Calculated properties

InGd3N (No. 221) by r2SCAN -> volume 23.2 Å^3/atom; vs observed: volume = 23.00 Å³/atom (diffraction)
HfGeO4 (I41/a) by r2SCAN+rVV10 -> volume 10.3 Å^3/atom; vs observed: volume = 10.34 Å³/atom (diffraction)